r2SCAN predicts that Ca3O2Se (P-3m1) has a harmonic mean of the directional hole effective masses of 0.566 m0.

LDA predicts that CsCl-type RuSi has a K_0 of 288 GPa.

AM05 gives S2Se2TaTi (P3m1) (remark: doubtful: it includes the strain energy of another functional's geometry) a formation enthalpy of -0.99 eV atom⁻¹.

PBE gives alpha-Ti (P63/mmc) (+1% uniaxial deformation along [1-100]) (remark: doubtful) a mean Fermi velocity ⟨v_F⟩ of 2.526 10⁵ m/s.

r2SCAN gives ordered WGe0.5Si1.5 (Cm) a shortest Si nearest-neighbour distance of 2.584 angstrom and a longest Si–neighbour distance in the first coordination sphere of 2.679 angstrom.

vdW-DF gives an isolated sheet of GaSbSeTe2 (remark: doubtful) a CBM depth below vacuum of 4.41 eV.

r2SCAN predicts that Sr2TiMnO6 (strontium titanium manganese oxide) (P4/mmm) (remark: not the ground state) has a magnetic moment of 0.31 Bohr magnetons per atom.

PBEsol gives KFeZr2O6 (potassium iron zirconium oxide) (P4/mmm) a magnetic moment of 0.50 Bohr magnetons per atom.

PBE+D3(BJ) predicts that greenockite (CdS) (strained +6.75% in shear between [11-20] and [0001]) has a harmonic mean of the directional hole effective masses of 0.328 m0, a total energy per atom referenced to zero strain of 4.890 meV per atom and a shear component of the stress tensor of 0.908 GPa. Experimentally, unstrained CdS (wurtzite, P63mc) has a hole mass of 0.8 m_e.

PBEsol predicts that CuInW2O8 (copper indium tungsten oxide) (P2) (+2% uniaxial deformation along [001]) (remark: doubtful) has a conduction-band effective mass of 2.12 m0.

B3LYP predicts that beta-Ge3N4 (+1.5% uniaxial deformation along [1-100]) has a computed direct gap E_g,dir of 3.946 eV.

PET-OMAD-S (machine-learned potential) predicts that CGe2Si (P-6m2) (remark: doubtful: it includes the strain energy of another functional's geometry) has a formation enthalpy of 1.33 eV atom⁻¹.

revTPSS gives ordered Cd0.5Zn0.5Te (P-4m2) ((001) in-plane biaxial strain of -2%) a conduction-band effective mass of 0.09 m0.

r2SCAN predicts that CrFeCo2N4 (chromium iron cobalt nitride) (Cm) has a DOS near E_F (about ±0.2 eV) of 0.684 states/eV per atom.

PBE gives GeO6Si2 (C2) (remark: doubtful) a harmonic mean of the directional hole effective masses of 3.448 m0.

SCAN predicts that rock-salt CsF (Fm-3m) has a cell volume per atom of 26.9 Å3/atom. Experimentally, CsF (Fm-3m) has a volume of 27.11 Å³/atom (diffraction).

r2SCAN gives BiCuOSe (P4/nmm) (at p = 2.5 GPa) a lowest optical phonon frequency at Γ (imaginary shown as negative) of 40.00 cm-1.

PBEsol gives Ge2Hf3Si2Zr (Pmm2) (at p = 12 GPa) a DOS near E_F (about ±0.2 eV) of 0.412 states/eV per atom.

SevenNet-l3i5+D3(BJ) (machine-learned potential) predicts that Li3AgBr4 (lithium silver bromide) (R-3m) has a formation enthalpy of -1.42 eV atom⁻¹.

BLYP gives Ti4Pt3PdSi8 (titanium platinum palladium silicide) (Pm) a computed band gap of 0.00 eV.

PBEsol gives Cs2F2GaH4Li (C2/m) (-2% uniaxial deformation along [001]) a computed band gap of 2.35 eV.

PBEsol+D3 gives Ba2ZnN2 (barium zinc nitride) (I4/mmm) a conduction-band effective mass of 0.85 m0.

PBE predicts that the Fe-Co-Ni compound Fe6Co5Ni (Pmmm) has a magnetic moment of 2.18 Bohr magnetons per atom.

PET-OMat-S (machine-learned potential) predicts that γ′-AlNi3 (at p = 8 GPa) has a cell volume per atom of 10.8 Å3/atom.